Task: estimate the DFT-PBEsol result for Hg5Se4Te [P3m1].
Answer: volume per atom 30 Å³ per atom

Q: What does r2SCANh give for alpha-magnesium pyrovanadate (-2% uniaxial strain along [010])?
A: The volume per atom is 11 Å³ per atom.
As measured, unstrained Mg2V2O7 (P21/c) has a volume of 11.74 Å³/atom (diffraction).

Q: What does DFT-r2SCAN give for K2ZrTaN6 [I4/mmm]?
A: The volume per atom is 15 Å³ per atom.

Task: estimate the DFT-r2SCAN result for MgSn2HgSe4 [Imma] (Imma order with 46% unlike pairs).
Answer: volume per atom 25 Å³ per atom

Task: estimate the DFT-r2SCAN result for copper dibromide [Pa-3] (remark: doubtful).
Answer: volume per atom 22 Å³ per atom
Measurements on CuBr2 (C2/m) find a volume of 25.58 Å³/atom (293 K, diffraction).

Q: What does DFT-PBEsol give for Ta2Cr [I4/mmm]?
A: The volume per atom is 15 Å³ per atom.

Task: estimate the DFT-PBEsol result for CrCo2Ge [P4/mmm] (+0.8% biaxial strain in the (110) plane).
Answer: volume per atom 12 Å³ per atom

Task: estimate the DFT-HSE06 result for AuBiTe [C2/c] (+2.4% biaxial strain in the (001) plane).
Answer: volume per atom 31 Å³ per atom